hafnium vanadium germanide (HfVGe) (P4/nmm, no. 129) | vdW-DF2 | V/N 18 Å³ per atom
tantalum titanium tungsten carbide (TaTi2W3C3) (P3m1, no. 156) | PET-OMat-S (machine-learned potential) | V/N 13 Å³ per atom
HfScAu8Zn2 intermetallic (P-1, no. 2), pressurized to 4.5 GPa | DFT-HSE06 | V/N 17 Å³ per atom
LaYCuZn intermetallic (P4mm, no. 99) | LAK | V/N 25 Å³ per atom
La2Ni3Sn intermetallic (P-6m2, no. 187) | DFT-r2SCAN | V/N 22 Å³ per atom
LuInC3N6 (R3, no. 146) | TPSSh | V/N 14 Å³ per atom
ordered Mg0.5Zn0.5O (P3m1, no. 156), (0001) in-plane biaxial strain of -1% | rigid-ion Morse (force field) | V/N 12 Å³ per atom
CdMg2SeTe2 (I-4m2) | DFT-PBEsol | V/N 31 Å³ per atom
ordered K2S0.5Se0.5 (P4/mmm, no. 123) | DFT-PBEsol | V/N 34 Å³ per atom
cadmium tin sulfide (CdSnS2) (P63mc, no. 186) | r²SCAN+rVV10 | V/N 26 Å³ per atom
Hf2TiRh3Ni2B (Amm2, no. 38) | DFT-PBEsol | V/N 13 Å³ per atom
RbKPdBr2Cl2 (P2/m, no. 10) | DFT (LDA) | V/N 29 Å³ per atom
Cs2TeCl4I2 (I4/mmm, no. 139) | DFT (LDA) | V/N 33 Å³ per atom
L10 VRh | MS-B86bl | V/N 13 Å³ per atom; vs expt.: volume = 13.58 Å³/atom (diffraction)
ZnAlNO (Pmc21) | vdW-DF3-opt1 | V/N 11 Å³ per atom
L12 Pt3Ti | sX-LDA | V/N 14 Å³ per atom; vs expt.: volume = 14.80 Å³/atom (diffraction)
Sr2CuInO3S (P4/nmm, no. 129), (001) in-plane biaxial strain of +1.6% | r²SCAN+D3(BJ)-ATM | V/N 16 Å³ per atom
Ti2WAl3 intermetallic (Cmmm, no. 65) | PET-OMAD-S (machine-learned potential) | V/N 15 Å³ per atom
SrSb2SnO6 (R3), +3% uniaxial strain along [0001] | PET-OMAD-S+D3(BJ) (machine-learned potential) (remark: doubtful: it relaxed to a cell whose proportions differ from the given one's by over 8%) | V/N 15 Å³ per atom
Y2CBr2 (R-3m, no. 166) | r²SCAN+D3(BJ) | V/N 24 Å³ per atom
potassium magnesium antimonide (KMg4Sb3) (P4/mmm, no. 123) | AM05 | V/N 31 Å³ per atom
ruthenium platinum phosphide (RuPtP) (F-43m, no. 216) | BLYP | V/N 16 Å³ per atom
magnesium scandium hafnium oxide (MgSc2HfO6) (R-3, no. 148) | DFT-HSE06 | V/N 12 Å³ per atom
AlSCl (P3m1, no. 156), uniaxial [1-100] strain of +1% | DFT (LDA) | V/N 22 Å³ per atom
Sc2InAlN4 (P2/m) | rVV10 | V/N 11 Å³ per atom
Th2NPO (P3m1, no. 156) | DFT (LDA) | V/N 19 Å³ per atom
ScAu4 intermetallic (I4/m, no. 87) | PET-MAD-S 1.6 (machine-learned potential) | V/N 18 Å³ per atom
magnesium nickel oxide (MgNiO2) (I41/amd, no. 141), (001) in-plane biaxial strain of -1% | rigid-ion Morse (force field) (remark: not the ground state) | V/N 9 Å³ per atom
GeSi4 (Imma) | PET-OMAD-S (machine-learned potential) | V/N 21 Å³ per atom
YMn2SnSi (Cmcm) | DFT-r2SCAN (remark: doubtful: the cells may be in different spin or electronic states, so their differences needn't come from the stated change) | V/N 20 Å³ per atom
AgInGa4TeS3Se4 (Cm, no. 8) | SevenNet-0 (machine-learned potential) | V/N 26 Å³ per atom
strontium copper oxide (Sr2CuO3) (Immm, no. 71), (010) in-plane biaxial strain of -2% | DFT-HSE06 | V/N 14 Å³ per atom; vs expt.: unstrained Sr2CuO3 (Immm): volume = 14.54 Å³/atom (diffraction)